Computed values

At the HSE06+D3 level, CdAlAsSe (Pca2_1) shows a computed energy band gap of 2.26 eV.
According to HSE06, Zn2FeAl3O8 (R-3m) has a computed energy band gap of 3.73 eV.
According to HSE06, K2AgAs (Cmcm) has a computed energy band gap of 1.81 eV.
According to PBEsol, ScCo3Al2 (P-3m1) has a computed energy band gap of 0.00 eV.
According to r2SCAN, CuMg2InS4 (Pmn2_1) has a computed energy band gap of 1.53 eV.
At the r²SCAN+D4 level, TbGaI (P-3m1) (remark: 4f levels left out) shows a computed energy band gap of 0.00 eV.
At the r2SCAN level, RbErTe4 (P4/nbm) (remark: 4f levels left out) shows a computed energy band gap of 0.34 eV.
At the HSE06 level, NaGdO2 (R-3m) shows a computed energy band gap of 5.60 eV.
According to r2SCAN, Ba7Sr8Pb(O2)16 (P1) has a computed energy band gap of 3.48 eV.
According to HSE06, AgVF6 (C2/m) has a computed energy band gap of 2.17 eV.
According to r2SCAN, Y4Zr3O12 (P-1) has a computed energy band gap of 4.71 eV.
At the r²SCANh level, SrBe8Cd7Si16As32 (I-4) shows a computed energy band gap of 1.84 eV.
According to HSE06, Hf14ZrVO32 (P1) has a computed energy band gap of 3.14 eV.
According to HSE06, In3SbS2 (Pmn21) has a computed energy band gap of 0.00 eV.
At the an optimally tuned hybrid with spin-orbit coupling level, CuIn2S3I (Cm) shows a computed energy band gap of 1.86 eV.
At the HSE06 level, calcium molybdate (CaMoO4) (I4_1/amd) shows a computed energy band gap of 5.28 eV. Experiment gives CaMoO4 (I41/a) a band gap of 4.76 eV (single crystal, optical absorption edge).